{"compound": "Cs2PdBr4 (cesium tetrabromopalladate(II))", "space_group": "P4/mmm, no. 123", "method": "r2SCAN+rVV10", "volume [Å^3/atom]": 41}
{"compound": "Mg17Ga12", "space_group": "I-43m, no. 217", "method": "r²SCAN", "volume [Å^3/atom]": 19}
{"compound": "Ca4Cu2Al3", "space_group": "C2/m, no. 12", "method": "r²SCAN", "volume [Å^3/atom]": 24}
{"compound": "Rb3LaPu2O9", "space_group": "P3m1, no. 156", "method": "r²SCAN", "volume [Å^3/atom]": 17}
{"compound": "LaYO2", "space_group": "R-3m, no. 166", "method": "r²SCAN", "volume [Å^3/atom]": 21}
{"compound": "Y6P3Se2S", "space_group": "C2/m, no. 12", "method": "r²SCAN", "volume [Å^3/atom]": 23}
{"compound": "MgCrB4", "space_group": "Immm, no. 71", "method": "r²SCAN", "volume [Å^3/atom]": 8}
{"compound": "C17H14O3", "space_group": "P-1, no. 2", "method": "r2SCAN+rVV10", "volume [Å^3/atom]": 9}
{"compound": "In2SnS", "space_group": "I-42d, no. 122", "method": "r2SCAN+rVV10", "volume [Å^3/atom]": 31}
{"compound": "CaLa2Y6", "space_group": "P-1", "method": "r²SCAN", "volume [Å^3/atom]": 35}
{"compound": "Sr2AuBi2", "space_group": "C2/m", "method": "r2SCAN+rVV10", "volume [Å^3/atom]": 32}
{"compound": "Ba3In9Sn2", "space_group": "Immm, no. 71", "method": "r²SCAN", "volume [Å^3/atom]": 30}
{"compound": "Na4ThNp3S8", "space_group": "R-3m, no. 166", "method": "r²SCAN", "volume [Å^3/atom]": 24}
{"compound": "RbNdSi(CN2)4", "space_group": "I-4, no. 82", "method": "r²SCAN", "volume [Å^3/atom]": 16}
{"compound": "CsKPdBr4", "space_group": "Pmmm", "method": "r2SCAN+rVV10", "volume [Å^3/atom]": 37}
{"compound": "Zr3Fe2Si4", "space_group": "C2/m, no. 12", "method": "r²SCAN", "volume [Å^3/atom]": 16}
{"compound": "Pd4Ag3", "space_group": "I4/mmm", "method": "r²SCAN", "volume [Å^3/atom]": 16}
{"compound": "SmNiGe3", "space_group": "Cmmm", "method": "r²SCAN", "volume [Å^3/atom]": 18}
{"compound": "MgAg2Ga", "space_group": "P4/mmm, no. 123", "method": "r²SCAN", "volume [Å^3/atom]": 17}
{"compound": "BaMg30NiO32", "space_group": "P4/mmm, no. 123", "method": "r2SCAN+U", "volume [Å^3/atom]": 10}
{"compound": "TiPd4Al", "space_group": "C2/m, no. 12", "method": "r²SCAN", "volume [Å^3/atom]": 15}
{"compound": "LiBiP2O7", "space_group": "P21, no. 4", "method": "r²SCAN", "volume [Å^3/atom]": 13}
{"compound": "CdSe", "space_group": "Pm-3n", "method": "r2SCAN+rVV10", "volume [Å^3/atom]": 35, "observed": "CdSe (P63mc): volume = 28.05 Å³/atom (diffraction)"}
{"compound": "YCu5", "space_group": "F-43m, no. 216", "method": "r²SCAN", "volume [Å^3/atom]": 14, "observed": "YCu5 (P6/mmm): volume = 14.76 Å³/atom (diffraction)"}